| Formula | Space group | Case | Theory | Remark | Result | experimental value |
|---|---|---|---|---|---|---|
| NiCu₂Pt | F4̄3m | - | EAM (force field) | - | volume per atom 11.8 Å3/atom | - |
| MgPbSnSe₃ | P3m1 | - | HSE03 | - | theoretical energy gap 0.37 eV | - |
| SrMg₂N₂ | P3̄m1 | - | PBEsol on HSE06 bands + SOC | - | directionally averaged electron mobility at 300 K 277.7 cm² V⁻¹ s⁻¹; μe in the basal plane at 300 K 254.2 cm² V⁻¹ s⁻¹; 300 K electron mobility along the crystallographic c-axis 324.7 cm² V⁻¹ s⁻¹; electron mobility (strain-plane average, 300 K) 254.2 cm² V⁻¹ s⁻¹; μn (300 K, normal to strain plane) 324.7 cm² V⁻¹ s⁻¹ | - |
| Li₃Al₂ | R3̄m | - | r2SCAN meta-GGA | - | volume per atom 16.2 Å3/atom | - |
| sinoite (disilicon dinitride oxide) | - | at 12 GPa | DFT (PBEsol) | without LO-TO splitting | highest optical phonon frequency at Γ 1063 cm⁻¹ | - |
| zinc monoselenide | - | - | DFT-LDA | - | volume per atom 22.2 Å3/atom | volume 22.55 Å³/atom (diffraction) |
| InScN₂ | P3m1 | - | HSE03 | - | theoretical direct band gap 2.294 eV | - |
| B2 ZrRu | Pm-3m | - | r2SCAN meta-GGA | - | Debye characteristic temperature from elastic data 397.9 K | - |